First-principles data

With HSE06@PBE, we obtain for ZrSn2S6 (space group C2/m) a calculated minimum direct band gap of 1.893 eV.
Calculations on the (110) surface plane of tetragonal Cl2LiNa (space group No. 123) (8.1-Å-thick slab) with HSE yield a calculated minimum direct band gap of 6.547 eV.
With HSE, we obtain for a film, in (110) orientation, of aluminum phosphide (AlP) (about 8 Å thick, with arsenic in place of the outermost phosphorus) a calculated minimum direct band gap of 2.361 eV.
In the lab, PbI2 (P63mc) shows a band gap of 2.56 eV (4-layer polytype, 4.2 K). With PBEsol+D3(BJ), we obtain for hexagonal lead iodide (PbI2) (space group No. 186) a calculated minimum direct band gap of 2.070 eV.
In experiments on Ba2BiTaO6 (R-3), the band gap is 3.2 eV (film, 40 nm, optical absorption). With HSE06@PBE, we obtain for Ba2BiTaO6 (space group C2/m) a calculated minimum direct band gap of 3.754 eV.
In experiments on ZnTe (F-43m), the band gap is 2.2 eV (cubic, 298 K). Calculations on ZnTe (space group F-43m) with HSE yield a calculated minimum direct band gap of 2.310 eV.
Calculations on the (110) surface plane of tetragonal silicon disulfide (space group No. 122) (12.0-Å-thick slab) with GGA-PBE yield a calculated minimum direct band gap of 2.487 eV.
With HSE06@PBE, we obtain for the (11-20) surface plane of trigonal AlAsIn2P2 (space group No. 156) (10.4-Å-thick slab) a calculated minimum direct band gap of 1.878 eV.
Experiment gives PbWO4 (I41/a) a band gap of 3.9 eV (scheelite). With r²SCAN, we obtain for stolzite (lead tungstate) a calculated minimum direct band gap of 3.784 eV.
Experiment gives InN (P63mc) a band gap of 0.7 eV (approximate). Calculations on rock-salt InN (space group Fm-3m) with revPBE (remark: doubtful: the gap is so narrow that the bands may be crossed or inverted) yield a calculated minimum direct band gap of 1.012 eV.
Experimentally, bulk BAs (F-43m) has a smallest direct gap of 4.12 eV (298 K, ellipsometry). Calculations on a two-dimensional crystal of hexagonal boron arsenide (BAs) (space group No. 194) (number of layers: 3) with r²SCAN yield a calculated minimum direct band gap of 0.278 eV.
Experiment gives bulk AlN (hexagonal, P63mc) a band gap of 5.9 eV (293 K). With HSE06@PBE, we obtain for the (10-10) surface plane of aluminum nitride (AlN) (10.8-Å-thick slab) a calculated minimum direct band gap of 3.969 eV.
With GGA-PBE, we obtain for the (11-20) surface plane of rhombohedral calcium cyanamide (CaCN2) (space group No. 166) (3.7-Å-thick slab) a calculated minimum direct band gap of 3.465 eV.
Calculations on a two-dimensional crystal of triclinic S4Se2Zr3 (space group No. 2) (number of layers: 2) with LDA yield a calculated minimum direct band gap of 1.226 eV.
Calculations on a sheet of InSbSTe2 (space group R3m) (1 layer) with r2SCAN+D3(BJ) yield a calculated minimum direct band gap of 0.950 eV.
In the lab, bulk GeO2 (rutile, P42/mnm) shows a band gap of 4.6 eV. Calculations on the (100) surface plane of rutile germanium dioxide (space group No. 136) (11.1-Å-thick slab) with HSE06@PBE yield a calculated minimum direct band gap of 3.736 eV.
Calculations on the (010) surface plane of orthorhombic AlGaSb2 (space group No. 26) (22.5-Å-thick slab) with HSE06@PBE yield a calculated minimum direct band gap of 1.215 eV.
With HSE06@PBE, we obtain for the (100) surface of α-CdSO4 (space group Pmn21) (16.4 Å film) a calculated minimum direct band gap of 4.944 eV.
In the lab, bulk MgSiO3 (enstatite, Pbca) shows a band gap of 8.8 eV (300 K, normal-incidence specular reflectance). With PBE0@PBE, we obtain for the (0001) surface plane of akimotoite (magnesium metasilicate) (9.1-Å-thick slab) a calculated minimum direct band gap of 6.402 eV.
With PBE0@PBE, we obtain for beta-germanium nitride (space group No. 176) a calculated minimum direct band gap of 4.051 eV.
With rVV10, we obtain for the (11-20) surface plane of hexagonal GeNNa (space group No. 186) (9.3-Å-thick slab) a calculated minimum direct band gap of 0.903 eV.
Experiment gives bulk Ga2O3 (α (corundum), R-3c) a smallest direct gap of 5.3 eV. Calculations on the (0001) surface plane of α-gallium oxide (13.5-Å-thick slab) with HSE06@PBE yield a calculated minimum direct band gap of 4.557 eV.
Measurements on ZnGeN2 (Pna21) find a band gap of 3.3 eV (orthorhombic). With GGA-PBE, we obtain for orthorhombic zinc germanium nitride (space group No. 33) a calculated minimum direct band gap of 1.677 eV.
Experimentally, bulk HfO2 (phase not stated) has a smallest direct gap of 5.9 eV. Calculations on the (100) surface plane of anatase hafnium oxide (space group No. 141) (8.0-Å-thick slab) with r²SCAN yield a calculated minimum direct band gap of 5.189 eV.